Calculated properties

[PBEsol] Pt2CoAl3 (P4/mmm): bulk modulus B0 = 202 GPa
[rVV10] Pd₃V (No. 194): bulk modulus B0 = 179 GPa; vs experiment: Pd3V (I4/mmm): bulk modulus = 180.3 GPa (ultrasonic sound velocities at 10 MHz)
[PBEsol] ScKSSe (No. 160): bulk modulus B0 = 49 GPa
[PBEsol] NaSbTe2 (C2/c): bulk modulus B0 = 21 GPa
[BEEF-vdW] PtLaAs (No. 109): bulk modulus B0 = 99 GPa
[PBEsol] NaLiSn2Cl6 (R3): bulk modulus B0 = 16 GPa
[HSE06] In₂Ni₂Na (No. 12): bulk modulus B0 = 56 GPa
[PET-MAD-S 1.6 (machine-learned potential)] Al₆Mg₂N (No. 225) (remark: doubtful: the cell is unstable against strain in DFT): bulk modulus B0 = 65 GPa
[PET-OMat-S (machine-learned potential)] Ru₅Mn (No. 38): bulk modulus B0 = 262 GPa
[PET-OMat-S (machine-learned potential)] Mo₅Cr₄Nb (No. 123): bulk modulus B0 = 229 GPa
[r2SCAN] Cr₄W₄Ta (No. 139): bulk modulus B0 = 282 GPa
[MACE-MPA-0 (machine-learned potential)] Ni₇Hf (No. 187): bulk modulus B0 = 181 GPa
[MACE-MPA-0 (machine-learned potential)] Cr₂WNb (No. 225): bulk modulus B0 = 299 GPa
[SevenNet-l3i5 (machine-learned potential)] Mg3Y2CuAu (C2), C2 order: bulk modulus B0 = 45 GPa
[MACE-MPA-0 (machine-learned potential)] Cu₅Pd₄ (No. 139): bulk modulus B0 = 145 GPa
[r2SCAN] SnMn₃N (No. 63) (remark: doubtful: it relaxed to a cell whose proportions differ from the given one's by over 8%): bulk modulus B0 = 49 GPa
[LDA] Al₄InN₂As₃ (No. 119): bulk modulus B0 = 98 GPa
[MACE-MPA-0+D3(BJ) (machine-learned potential)] HfBi₂SrO₆ (No. 146): bulk modulus B0 = 103 GPa
[MACE-MPA-0 (machine-learned potential)] Cu₄CdMg₂O₇ (No. 160): bulk modulus B0 = 116 GPa
[HSE06] Al₄RhLaSi₂ (No. 123): bulk modulus B0 = 108 GPa
[PET-OMat-S (machine-learned potential)] Al₂AgS₃I (No. 8): bulk modulus B0 = 36 GPa
[r2SCAN+D3(BJ)] Ga₂Mg₂S₂Se₃ (No. 164): bulk modulus B0 = 38 GPa
[PBEsol] MnMg₂PN₄ (No. 42): bulk modulus B0 = 164 GPa
[r2SCAN] Ru₂Cr₂Ti₂ZrHf (No. 115) (remark: doubtful): bulk modulus B0 = 152 GPa